monoclinic PtNiSi2 (#4), under biaxial strain of +2% in the (001) plane
functional: PBE
V/N: 14.0 Å3/atom

monoclinic Ga2In2AsSb3 (#6), under biaxial strain of -1% in the (100) plane
functional: r2SCAN
V/N: 29.9 Å3/atom

Ni2Ge (Pnma), -0.75% biaxial strain in the (001) plane
functional: PET-MAD-S 1.6 (machine-learned potential)
V/N: 11.5 Å3/atom

trigonal MgZn2O3 (#156), uniaxial strain ∥ [1-100]: -1%
functional: rigid-ion Morse (force field)
V/N: 11.7 Å3/atom

trigonal MoSiC2 (#156)
functional: PET-MAD-S 1.6 (machine-learned potential)
V/N: 11.5 Å3/atom

orthorhombic AgCu3O2 (#64), uniaxial strain ∥ [100]: +1%
functional: CHGNet 0.3.0 (machine-learned potential)
V/N: 14.4 Å3/atom

wurtzite GaP (#186), under biaxial strain of -1% in the (10-10) plane
functional: LDA
V/N: 19.8 Å3/atom
measured: unstrained GaP (F-43m): volume = 20.24 Å³/atom (diffraction)

tetragonal Mg3ScAg4 (#123), P4/mmm-ordered, unlike-pair fraction 33%
functional: PET-MAD-S 1.6 (machine-learned potential)
V/N: 18.6 Å3/atom

SnCP2H5I3 (Amm2)
functional: PBE
V/N: 27.3 Å3/atom

TiWNi2 (P4/mmm)
functional: PET-OMat-S (machine-learned potential)
V/N: 13.3 Å3/atom

orthorhombic KFe2Se3 (#63)
functional: PET-OMat-S (machine-learned potential)
V/N: 25.3 Å3/atom

monoclinic SnSiO4 (#5), under biaxial strain of -1.5% in the (100) plane
functional: SevenNet-l3i5 (machine-learned potential)
V/N: 18.7 Å3/atom

tetragonal Sc2AgCuCl8 (#81), under biaxial strain of +3% in the (110) plane
functional: SevenNet-l3i5 (machine-learned potential)
V/N: 31.1 Å3/atom

tetragonal HgZnTe2 (#115)
functional: PBE+D4
V/N: 31.9 Å3/atom

monoclinic Ge3SSeTe (#8)
functional: PBE
V/N: 24.4 Å3/atom

trigonal Zn4S3Te (#156)
functional: PBEsol
V/N: 21.3 Å3/atom

monoclinic KNbO3 (#6)
functional: PET-OMAD-S (machine-learned potential)
V/N: 12.9 Å3/atom
measured: volume = 13.00 Å³/atom (diffraction)

cubic BaSrHf2O6 (#225)
functional: LDA
V/N: 13.7 Å3/atom

orthorhombic MgSiAs2O8 (#38), uniaxial strain ∥ [010]: +2%
functional: PBEsol
V/N: 11.5 Å3/atom

tetragonal HfZrC2O8 (#119), under 3 GPa
functional: SevenNet-0 (machine-learned potential)
V/N: 9.6 Å3/atom

orthorhombic Ru2GeSi (#31)
functional: PET-OMat-S (machine-learned potential)
V/N: 14.3 Å3/atom

AuTlSe2 (I-4m2), -0.5% biaxial strain in the (001) plane
functional: optB88-vdW
V/N: 26.7 Å3/atom

rhombohedral Ge2SiC (#160), under 3 GPa
functional: GFN1-xTB (tight binding)
V/N: 17.0 Å3/atom

hexagonal CO2 (#180)
functional: PBEsol
V/N: 8.1 Å3/atom
measured: CO2 (Pa-3): volume = 14.82 Å³/atom (150 K, diffraction)

tetragonal CuRhO2 (#141)
functional: revPBE
V/N: 11.1 Å3/atom
measured: CuRhO2 (R-3m): volume = 11.71 Å³/atom (diffraction)

monoclinic MgGeO3 (#8)
functional: PBEsol
V/N: 10.8 Å3/atom
measured: MgGeO3 (C2/c): volume = 10.88 Å³/atom (293 K, diffraction)

51R-SiC (R3m)
functional: r2SCAN+D3(BJ)
V/N: 10.2 Å3/atom
measured: volume = 10.34 Å³/atom (51-layer polytype, diffraction)

trigonal Ga2Al2N3As (#156), uniaxial strain ∥ [11-20]: +2%
functional: PBE+D4
V/N: 13.4 Å3/atom

orthorhombic NbSi3C2Ge2 (#38)
functional: PBEsol
V/N: 15.7 Å3/atom

orthorhombic Y3BiO4Se2 (#38), under biaxial strain of -1% in the (010) plane
functional: PET-MAD-S 1.6 (machine-learned potential)
V/N: 17.6 Å3/atom

M-type YTaO4
functional: PET-OMAD-S (machine-learned potential)
V/N: 12.1 Å3/atom
measured: YTaO4 (P2/c): volume = 12.25 Å³/atom (diffraction)

WFe (Cmmm), -2.4% biaxial strain in the (001) plane
functional: PBEsol
V/N: 13.0 Å3/atom